When CdHg$_2$MgTe$_4$ (I$\bar{4}$2m) is calculated with r2SCAN, the theoretical energy gap is 0.70 eV. In experiments on GeS (orthorhombic (GeS-type, Pnma)), the ionisation energy is 5.7 eV (photoemission). When the orthorhombic GeS(100) surface is calculated with r2SCAN+rVV10, the ionization energy is 5.07 eV. When AsSn$_2$Th$_6$ (P$\bar{6}$2m) is calculated with r2SCAN, the net magnetization is 0.00 Bohr magnetons per atom. We ran r2SCAN on IrAl5 (I4/mcm) and found that its net magnetization is 0.00 Bohr magnetons per atom. We ran PBEsol on O$_7$Si$_2$Ti$_2$ (C2/m) and found that its shear modulus of elasticity is 78 GPa and its elastic modulus (E) is 203 GPa. When La$_2$MgNiO$_6$ (C2/m) is calculated with r2SCAN+U, the theoretical smallest direct band-gap energy E$_g$,dir is 1.73 eV. We ran r2SCAN on the Tm-Ni-Pb compound Tm6Ni2Pb (No. 71) (wavelength: 430, thickness: 10) and found that its b* is 3, its chroma C* is 3, its solar absorptance of a flat surface is 44 %, its T$_{vis}$ (daylight, 10 nm thick film) is 27 %, its hyperbolic bandwidth is 0.00 eV and its reflectance difference between polarizations at 430 nm is 8 points. When Cl$_4$LiNd (I4$_1$/a) is calculated with Boltzmann equation in r2SCAN+rVV10, the coherence fraction κ$_C$/(κ$_P$ + κ$_C$) at 300 K from r2SCAN BTE calculations is 14.00 %, the maximum-to-minimum directional phonon thermal conductivity ratio at 300 K from vdW-corrected r²SCAN is 1.24, the minimum over directions of the lattice thermal conductivity (LTC) at 300 K using r²SCAN with a dispersion correction is 1.52 W/m·K, the mean relative phonon linewidth at 300 K (dispersion-corrected r2SCAN) is 3.8 % and the direction-averaged lattice contribution to the thermal conductivity at 300 K from Boltzmann transport theory at the r2SCAN level is 1.64 W/m·K. We ran r2SCAN on InNi$_2$Sc$_2$ (P4/mbm) and found that its volume per atom is 16.9 Å3/atom. When La2S3 (Pnma) is measured, the density is 4.9 g/cm³ (α, pycnometry). When La2S3 (phase not stated) is measured, the cohesive energy is 6.04 eV per atom (heats of formation). When alpha-La$_2$S$_3$ is calculated with r2SCAN, the crystallographic density D$_x$ is 4.91 g/cm^3, the formation energy ΔE$_{cp}$ relative to the most competing phases is -63 meV atom⁻¹ and the atomisation energy per atom is 5.86 eV/atom. When the In$_4$PSb$_3$(110) surface (P$\bar{4}$3m) is calculated with r2SCAN+rVV10, the surface formation energy is 0.57 J m-2. When Y3Zr2N4 (C2/m) is calculated with PBEsol, the resistivity ρ at 300 K is 45.4 micro-ohm cm. When Nd$_2$O$_4$Sr (Fd$\bar{3}$m) is calculated with r2SCAN, the volume per atom is 18.7 Å3/atom. We ran r2SCAN+rVV10 on Nb$_2$Se (C2/m) and found that its middle principal plasma frequency normalised by the highest is 0.89, its solar absorptance of a flat surface is 43 %, its T$_{vis}$ (daylight, 10 nm thick film) is 22 %, its −ε$_1$/ε$_2$ at 633 nm is 0.00, its reflectance (633 nm) is 53 % and its reflectance difference between polarizations at 633 nm is 4 points. We ran a fit to the RPA's screening (on r2SCAN's bands) on ZnSc2O4 (Fd-3m) and found that its inverse screening radius is 1.43 Å⁻¹. We ran r2SCAN on AuRu$_2$Sc$_3$ (P$\bar{3}$m1) and found that its crystallographic density D$_x$ is 8.64 g/cm^3, its formation energy ΔE$_{cp}$ relative to the most competing phases is 34 meV atom⁻¹, its atomisation energy per atom is 5.40 eV/atom and its total density of states (TDOS) at E$_F$ is 0.27 per eV per atom. We ran r2SCAN on Cd$_3$MgSe$_4$ (P$\bar{4}$3m) and found that its theoretical energy gap is 1.57 eV. We ran r2SCAN on the FeGa$_5$Mn$_4$(101) surface (P4/mmm) and found that its work function φ is 4.12 eV. When BCuHg$_2$S$_4$ (I$\bar{4}$) is calculated with r2SCANh, the volume per atom is 19.1 Å3/atom. We ran r2SCAN+U on CrO$_4$U (Pbcn) and found that its MFP above which phonons contribute half of κ$_L$ at 300 K from the Boltzmann transport equation with r²SCAN+U is 65.7 nm and its four-phonon contribution to the total scattering rate of heat-carrying phonons at 300 K (BTE, r2SCAN+U) is 2.5 %. In the lab, Mo3O12Y2 (tetragonal, P-421m) shows a density of 4.79 g/cm³. When Mo$_3$O$_{12}$Y$_2$ (Pba2) is calculated with HSE06, the theoretical smallest direct band-gap energy E$_g$,dir is 5.16 eV, the crystallographic density D$_x$ is 3.81 g/cm^3 and the formation energy ΔE$_{cp}$ relative to the most competing phases is 27 meV atom⁻¹. When Ag$_6$F$_{12}$Li (R$\bar{3}$) is calculated with Meep, on r2SCAN, the wire-grid extinction ratio (ER) at λ = 248 nm is 3.3 dB and the TM transmittance of the wire-grid polarizer at 248 nm is 54 %. When Pd$_2$Sc$_7$Te$_2$ (Imm2) is calculated with r2SCAN, the middle principal plasma frequency normalised by the highest is 0.34, the solar absorptance of a flat surface is 51 %, the T$_{vis}$ (daylight, 10 nm thick film) is 43 %, the −ε$_1$/ε$_2$ at 633 nm is 0.05, the reflectance (633 nm) is 46 % and the reflectance difference between polarizations at 633 nm is 4 points. When Cu3ScSe3 (R-3) is calculated with HSE06, the theoretical smallest direct band-gap energy E$_g$,dir is 1.83 eV. When D03 Fe$_3$Ni is calculated with r2SCAN, the theoretical energy gap is 0.00 eV. We ran perturbation theory (r2SCAN) on CdGeN2 (Pna21) and found that its high-frequency dielectric constant ε$_∞$ used in the AMSET calculation is 6.1. When F$_3$GeTl (P1) is calculated with r2SCAN+rVV10, the crystallographic density D$_x$ is 5.75 g/cm^3, the formation energy ΔE$_{cp}$ relative to the most competing phases is 111 meV atom⁻¹ and the atomisation energy per atom is 3.95 eV/atom. We ran DD-r2SCANH with spin-orbit coupling on ilmenite-type GeO$_3$Zn and found that its theoretical energy gap is 5.61 eV. When O$_5$Ra$_2$Sc$_2$ (Pbam) is calculated with r2SCAN, the κ$_L$ along a at 300 K (BTE, r2SCAN) is 5.35 W/m·K, the BTE-calculated b-direction phonon thermal conductivity κ$_{ph}$ at 300 K in r2SCAN is 4.48 W/m·K, the κ$_{ph}$ ∥ c (300 K, BTE, r2SCAN) is 4.70 W/m·K, the Λ$_{50}$ at 300 K (phonon BTE, r2SCAN) is 59.6 nm, the isotope-pure κ$_{ph}$ at T = 300 K, averaged over directions (BTE, r2SCAN) is 4.85 W/m·K and the 4ph scattering rate Γ$_{4ph}$ normalised by the total rate for heat-carrying modes at 300 K (BTE with r2SCAN force constants) is 5.0 %. We ran r2SCAN on Cu$_3$La (Cmcm) and found that its E$_{form}$ is -0.14 eV/atom. When BiInS4 (P2/m) is calculated with vdW-DF3-opt2, the net magnetization is 0.00 Bohr magnetons per atom. When GaLi2Rh (F-43m) is measured, the volume is 13.72 Å³/atom (diffraction). We ran PBEsol on GaLi$_2$Rh (F$\bar{4}$3m) (compare: elements) and found that its volume V from the PBE functional revised for solids (PBEsol) is 12.93 Å3/atom and its E$_{form}$ at the PBEsol level is -0.456 eV/atom.